First-principles data

Task: estimate the HSE result for Fr₄TiSe₄ (I-42m, #121).
Answer: theoretical largest energy gap near the Fermi level 3.074 eV and theoretical HOMO-LUMO gap 3.074 eV

Task: estimate the GGA-PBEsol result for a neutral Cd vacancy in MgCdZn2O4 (R3m) (32-atom cell) (remark: doubtful: the moment doesn't fit the electron count, so bands are partly filled on this k-mesh).
Answer: theoretical largest energy gap near the Fermi level 0.719 eV and theoretical HOMO-LUMO gap 0.000 eV

Task: estimate the HSE result for a substitutional arsenic impurity at the nitrogen site (As_N) in LiBeN (P2₁/c, #14) (1/16 substitution).
Answer: theoretical largest energy gap near the Fermi level 3.292 eV and theoretical HOMO-LUMO gap 3.292 eV

Task: estimate the GGA-PBEsol result for Na₂NiVF₇ (Imma, #74) (remark: not the ground state; doubtful).
Answer: theoretical largest energy gap near the Fermi level 0.926 eV

Task: estimate the r²SCAN result for a substitutional rubidium impurity at the barium site (Rb_Ba) (site 1 of 2) in Ba₄GaTaO₈ (Cmmm, #65) (dopant: Rb, 8.33%).
Answer: theoretical largest energy gap near the Fermi level 3.886 eV and theoretical HOMO-LUMO gap 0.000 eV

Q: What does HSE give for a substitutional bismuth impurity at the tellurium site (Bi_Te) in Ag₃VTe₄ (P-43m, #215) (dopant: Bi, 12.5%)?
A: The theoretical largest energy gap near the Fermi level is 0.928 eV and the theoretical HOMO-LUMO gap is 0.000 eV.

Q: What does r²SCAN give for a substitutional selenium impurity at the oxygen site (Se_O) in BaB₂PbO₆ (R-3, #148) (1/24 substitution) (remark: doubtful)?
A: The theoretical largest energy gap near the Fermi level is 2.627 eV.

Task: estimate the GGA-PBEsol result for a substitutional arsenic impurity at the sulfur site (As_S) (site 2 of 2) in Cu₂B₂S₃Se (C2, #5) (1/12 substitution) (remark: doubtful: the moment doesn't fit the electron count, so bands are partly filled on this k-mesh).
Answer: theoretical largest energy gap near the Fermi level 1.186 eV and theoretical HOMO-LUMO gap 0.000 eV

Task: estimate the HSE result for a substitutional beryllium impurity at the magnesium site (Be_Mg) (2-fold site) in MgB₇ (C2/m, #12) (1/8 substitution).
Answer: theoretical largest energy gap near the Fermi level 1.875 eV and theoretical HOMO-LUMO gap 1.875 eV
Measurements on undoped MgB7 (Imma) find a band gap of 1.9 eV (single crystal, UV-vis spectroscopy).

Q: What does HSE12s give for YSc₂N₃ (Pmmn, #59)?
A: The theoretical largest energy gap near the Fermi level is 1.065 eV and the theoretical HOMO-LUMO gap is 1.065 eV.

Task: estimate the revTPSS result for a neutral indium vacancy defect (Vac_In) (site 2 of 6) in In₈P₇As (Amm2, #38) (32 atoms/cell) (remark: doubtful).
Answer: theoretical largest energy gap near the Fermi level 0.561 eV

Task: estimate the DD-r2SCANH result for Ruddlesden–Popper Sr₃Ti₂O₇ (I4/mmm, #139).
Answer: theoretical largest energy gap near the Fermi level 4.096 eV and theoretical HOMO-LUMO gap 4.096 eV
Experimentally, it has a band gap of 3.44 eV (powder, 295 K, diffuse reflectance).

Task: estimate the HSE result for NaP₄N₇ (C2/c, #15).
Answer: theoretical largest energy gap near the Fermi level 5.812 eV and theoretical HOMO-LUMO gap 5.812 eV

Q: What does DD-RSH-CAM give for Te substituting for Cl in PbCO2Cl (C2/m) (1 in 8) (remark: doubtful)?
A: The theoretical largest energy gap near the Fermi level is 2.116 eV.

Task: estimate the B3LYP result for Al₃NP₂ (P-4m2, #115).
Answer: theoretical largest energy gap near the Fermi level 1.738 eV and theoretical HOMO-LUMO gap 1.738 eV

Q: What does HSE give for a substitutional silver impurity at the tin site (Ag_Sn) in Ruddlesden-Popper Ba₂SnO₄ (1/5 substitution)?
A: The theoretical largest energy gap near the Fermi level is 2.350 eV, the theoretical HOMO-LUMO gap is 1.299 eV, the total spin magnetic moment of the cell is 1 Bohr magnetons and the largest local magnetic moment (spin contribution) is 0.352 Bohr magnetons.